DFT results

ScHfSn, (100) film, about 8 Å thick ({110} on the underlying tetragonal axes), with Ti for the outermost Sc by HSE12 -> density of electronic states g(E) within roughly 0.2 eV on either side of the Fermi level 0.296 states/eV per atom, spin polarization near EF 44.67 %, highest spin moment of any atom 1.492 μ_B
Sn2NiPd(10-10) (P-3m1), slab thickness = 3.5 Å by PBEsol+DMFT -> long-time d-shell moment in the paramagnet (maximum over sites) 0.140 μ_B, largest instantaneous d-shell magnetic moment 0.969 μ_B, ratio of the quasiparticle effective mass to the band mass 1.235
Zr2Hf3S4Se6 (Cm), 2D slab, 1 ML by LDA -> CBM depth below vacuum 5.41 eV
Zr2InGa2 (P4/mbm), neutral In-on-Ga antisite, 30-atom cell by r2SCAN -> density of electronic states g(E) within roughly 0.4 eV on either side of the Fermi level 0.441 states/eV per atom
double perovskite La2MgGeO6, substitutional Hf impurity at the La site, sublattice concentration 1/8 by r2SCAN+D3(BJ)-ATM -> computed maximum gap around the Fermi energy 4.994 eV, computed highest occupied to lowest unoccupied eigenvalue gap 0.000 eV
Al3PAsSb (P1), neutral Al vacancy (site 2 of 6), 48 atoms/cell by HSE06 -> computed maximum gap around the Fermi energy 0.956 eV, computed highest occupied to lowest unoccupied eigenvalue gap 0.000 eV
ScYSi(100) (I4/mmm), slab thickness = 8.3 Å by r2SCAN -> work function Φ 3.28 eV
Al3NiPt (P3m1), neutral Al vacancy (site 6 of 9), vs. pure elements, 45 atoms/cell by r2SCAN -> E_f 2.88 eV
RhTiSi(100) (Pnma), slab thickness = 9.3 Å by PBEsol -> surface energy 2.63 J m-2
PtRb2Te2(100) (Immm), slab thickness = 6.0 Å by PBEsol -> surface energy 0.67 J m-2
GaCu4Pt(10-10) (P-3m1), slab thickness = 14.4 Å by AM05 -> computed bandgap 0.00 eV
RbCsI2Cl12 (R-3m) by AM05 -> E_f -0.75 eV/atom
IrTa (Pmma), substitutional Pb impurity at the Ir site (site 2 of 2), sublattice concentration 1/12 by HSE06 (remark: doubtful: it includes the strain energy of another functional's geometry) -> energy of substitution 3.15 eV
Bi2MgTe4 (R-3m), 2D slab, 1 ML by GAM -> VBM depth below vacuum 5.01 eV
manganese silicon telluride (P-31c) by r2SCAN (remark: not the ground state) -> unit cell dimension a 7.076 Å, cell parameter along the c axis 14.46 Å; vs measured: a = 7.032, c = 14.249 Å (300 K, powder XRD)
Zn5SSe3Te(11-20) (R3m), slab thickness = 8.0 Å by HSE06 -> mean nearest-neighbor separation 2.398 Å, distance between the top and bottom atomic planes of the slab 7.097 Å, minimum atomic pair distance r_min 2.274 Å